DFT results

Co₂Ni₃Pt₅Cu₆ in P1 by MACE-MPA-0 (machine-learned potential) → bulk elastic modulus 179 GPa
V₂Pd₂C(10-11) surface in R-3m, 9.8 Å film by HSE12s → calculated E_gap 0.00 eV
cobalt(II) selenide (CoSe), substitutional As on the Se site in a sheet, 1 in 18 by r2SCAN+SOC (remark: doubtful: it includes the strain energy of another functional's geometry) → energy of substitution 0.40 eV
PdRuF₆(10-10) surface in R-3, 4.3 Å film by r2SCAN meta-GGA → specific surface energy 0.39 J m⁻²
FeTi2O5 in P-1, S substituting for O (next to 2 Fe and 2 Ti), 1 in 20 by HSE06 hybrid DFT (remark: doubtful) → calculated largest gap near EF 1.689 eV
Mo5WAl8 in Amm2 by MS-PBEl → calculated E_gap 0.00 eV
Hg2ZnS2Se in Cm by r2SCAN meta-GGA → cell length a 13.62 Å, b lattice parameter 4.091 Å, c lattice constant 11.81 Å
Cs₂TiP₂ in Ibam, substitutional Nb on the Ti site, 1 in 6 by r2SCAN+rVV10 → total magnetic moment per cell 1 μ_B, largest atomic spin magnetic moment 0.290 μ_B
Y₃IrNi₂Al₃ in P-62m by HSE06 hybrid DFT → DOS within ~0.2 eV of EF 0.632 states/eV per atom
Sc6Cu5Zn in Cmmm, (010) surface, 20.5 Å film by SG4 → DOS within ~0.2 eV of EF 0.765 states/eV per atom
Cu9GaAl2 in P4/mmm by DFT (PBEsol) → DOS within ~0.4 eV of EF 0.291 states/eV per atom
Ca3Sn in P63/m, neutral Ca vacancy, 24-atom cell by r2SCAN meta-GGA → mean outward NN displacement Δr around the defect -0.092 Å, max. displacement of host atoms 0.444 Å
NiAs-type AlP in P63/mmc, Ag substituting for Al, 1 in 24 by r2SCAN+SOC → DOS within ~0.4 eV of EF 0.203 states/eV per atom
ScHfCoZn(110) surface in P4mm, 9.0 Å film by HSE06 hybrid DFT → electron work function 3.90 eV
In5AlAs4P2 in P1 by r2SCAN meta-GGA → calculated E_gap 0.82 eV
cubic perovskite strontium stannate by rigid-ion Morse (force field) → atomic volume 13.5 Å3/atom [experiment: SrSnO3 (Pnma): volume 13.07 Å³/atom (diffraction)]